First-principles data

compound & space group & system & functional & result & experiment \\
\hline
Hg$_2$Cd$_4$S$_3$Se$_3$ & P3m1, No. 156 & at 2 GPa & DFT (PBEsol) & volume per atom 26 Å3/atom & - \\
Co$_3$AgCu$_4$ & Cm, No. 8 & - & hybrid DFT (HSE06) & computed E$_g$ 0.0 eV & - \\
calcium wolframate (CaWO$_4$) & R$\bar{3}$m, No. 166 & - & PET-OMat-S (machine-learned potential) & volume per atom 12 Å3/atom & CaWO4 (I41/a): volume = 13.02 Å³/atom (298 K, diffraction) \\
InGa2TeSe2 & P3m1 & +2% biaxial strain in the (0001) plane & mBEEF & computed minimum direct band gap 0.357 eV & - \\